Mn2P (P4/nmm) / r2SCAN meta-GGA (remark: not the ground state) / magnetic moment: 1.7 μB/atom
LiCrO₂ (#63) / DFT (PBEsol) / magnetic moment: 0.0 μB/atom
TiCuAl (#74) / HISS / magnetic moment: 0.5 μB/atom
Fe₃PtN (#221) / TPSS / magnetic moment: 1.6 μB/atom [experimental value: saturation moment per atom = 1.58 μB (fcc)]
CoPt3 (C2/m), +3.6% biaxial strain in the (001) plane, other dimensions held / PBEsol+SOC / magnetic moment: 0.7 μB/atom [experimental value: unstrained Co0.25Pt0.75 (Pm-3m): saturation moment per atom = 0.61 μB]
FeCoNi2 (P4/mmm) / SCAN / magnetic moment: 1.5 μB/atom
Ca₂VNi₂ (#12) / HSE06 hybrid DFT / magnetic moment: 0.0 μB/atom
MnIr₅ (#65) / WC / magnetic moment: 0.3 μB/atom
Cu₂MnSnSSe₃ (#8) / DFT (PBEsol) / magnetic moment: 0.6 μB/atom
MnAl (#221), +0.8% biaxial strain in the (110) plane / rSCAN / magnetic moment: 1.7 μB/atom
Li₃RhO₄ (#65), +2% biaxial strain in the (010) plane, other dimensions held / HSE06 hybrid DFT / magnetic moment: 0.0 μB/atom
Ni₄N (#221), -1.2% biaxial strain in the (001) plane / WC / magnetic moment: 0.3 μB/atom
NiC₂N₂S₂ (#2) / HSE06 hybrid DFT / magnetic moment: 0.0 μB/atom
B1 CrC / DFT (PBEsol) / magnetic moment: 0.3 μB/atom
CoPd₃ (#123), -2% biaxial strain in the (001) plane / DFT (PBEsol) / magnetic moment: 0.7 μB/atom [experimental value: unstrained CoPd3 (phase not stated): saturation moment per atom = 0.84 μB]
Gd₂B (#166) / r2SCAN meta-GGA / magnetic moment: 5.4 μB/atom